First-principles data

We ran HSE06 on Na2LiGaF6 (R3) and found that its calculated direct gap E_g^dir is 8.81 eV. We ran Boltzmann equation in PET-MAD, on a structure that the potential relaxed and DFT didn't on tetragonal FSbSrZn (P4/nmm, No. 129) (temperature: 300) and found that its coherence fraction κ_C/κ_L at 300 K (MLIP, BTE) is 5 %, its four-phonon scattering fraction for heat-carrying phonons at 300 K (BTE, MLIP) is 9 % and its mean free path above which phonons carry half of the heat at 300 K (Boltzmann transport, machine-learned potential) is 15.7 nm. We ran r²SCAN on K2Mg(TeO3)2 (R-3m) and found that its volume per atom is 16.7 Å³ per atom. When orthorhombic Ga₃Mg₅ (Pnma, No. 62) is calculated with r²SCAN, the magnetization M is 0.00 μB/atom. When LiCu5I6 (P3m1) is calculated with r2SCAN+D4, the magnetization M is 0.00 μB/atom. When LiBePdBr5 (Pm) is calculated with r2SCAN+rVV10, the enthalpy of formation is -0.98 eV atom⁻¹. We ran vdW-DF-cx on α-zirconium nitride chloride (Pmmn, No. 59) and found that its magnetization M is 0.00 μB/atom. Measurements on MoN (phase not stated) find a formation enthalpy of -17 kcal/mol. When WC-type molybdenum mononitride (P6̄m2, No. 187) is calculated with r²SCAN, the enthalpy of formation is -0.41 eV atom⁻¹. When cubic AcCrO₃ (Pm3̄m, No. 221) is calculated with r2SCAN+rVV10, the mass density is 9.00 g/cc, the E_hull (compound itself excluded from the hull) is -188 meV/atom and the cohesive energy is 6.49 eV atom⁻¹. When trigonal IIrLa₂ (P3̄m1, No. 164) is calculated with phonons alone in PBEsol, at 300 K, the electronic mean free path ℓ at T = 300 K is 6.8 nm. We ran HSE06 on monoclinic O₄Y₂ (C2/m, No. 12) and found that its magnetization M is 0.00 μB/atom. We ran r²SCAN on monoclinic KSbSn₃Te₅ (Cm, No. 8) and found that its volume per atom is 34.5 Å³ per atom. When tetragonal H₂KPd (P4/mmm, No. 123) is calculated with PBEsol, the phonon-limited resistivity along the most conductive direction at 300 K is 3.25 uOhm cm, the ratio of the largest to the smallest principal resistivity is 22.72, the ρ_ph(77 K) from Ziman's resistivity formula is 0.35 uOhm cm, the phonon-limited temperature coefficient of resistivity α (300 K) is 0.62 % per K, the τ_Drude(300 K) is 37.7 fs and the plasma frequency (PBEsol) is 5.22 eV. We ran r2SCAN+rVV10 on orthorhombic Ag₂S₄SiTl₂ (Ibam, No. 72) and found that its magnetization M is 0.00 μB/atom. When alpha-osmium tetraphosphide is calculated with r2SCAN, of the electrons alone, the refraction index is 3.882 and the Δn is 0.171. We ran r²SCAN on Mg3Pt3SnGe2 (I-4m2) and found that its enthalpy of formation is -0.65 eV atom⁻¹. When tetragonal H₂InY₂ (I4/mmm, No. 139) is calculated with r²SCAN, the mass density is 5.59 g/cc, the E_hull (compound itself excluded from the hull) is -39 meV/atom, the cohesive energy is 3.83 eV atom⁻¹ and the Fermi-level density of states is 0.24 per eV per atom. We ran r²SCAN on rhombohedral cesium hexafluoroniobate (R3̄, No. 148) and found that its magnetization M is 0.00 μB/atom. Measurements on CsSnCl3 (Pm-3m) find a band gap of 2.83 eV (cubic perovskite, powder, 300 K, UV-visible diffuse reflectance). When cubic cesium tin chloride is calculated with HSE06, the calculated direct gap E_g^dir is 1.30 eV. We ran phonons alone in r2SCAN, at 300 K on tetragonal titanium trialuminide (I4/mmm, No. 139) and found that its electron mean free path λ at 300 K (r2SCAN) is 16.7 nm. As measured, BiPO4 (P21/m) has a volume of 13.44 Å³/atom (diffraction). When low-temperature monoclinic bismuth phosphate is calculated with PBEsol, the volume per atom is 12.3 Å³ per atom. We ran r²SCAN on orthorhombic FeNbP (Pnma, No. 62) and found that its maximum zone-center phonon frequency without the nonanalytic correction is 437 1/cm, its lowest optic-mode frequency ω_opt,min is 144 1/cm and its root-mean-square vibrational frequency is 292 1/cm. We ran G0W0 from r2SCAN on trigonal CaP₂Zn₂ (P3̄m1, No. 164) and found that its minimum direct G0W0 band gap (r2SCAN starting point) is 2.03 eV and its G₀W₀/r²SCAN gap difference E_g(direct) − E_g(fundamental) is 0.26 eV. We ran HSE06+D3, of the electrons alone, at long wavelengths on triclinic (C₄H₅O₂N₃)(NH₃) (P1, No. 1) and found that its refraction index is 1.634 and its Δn is 0.443.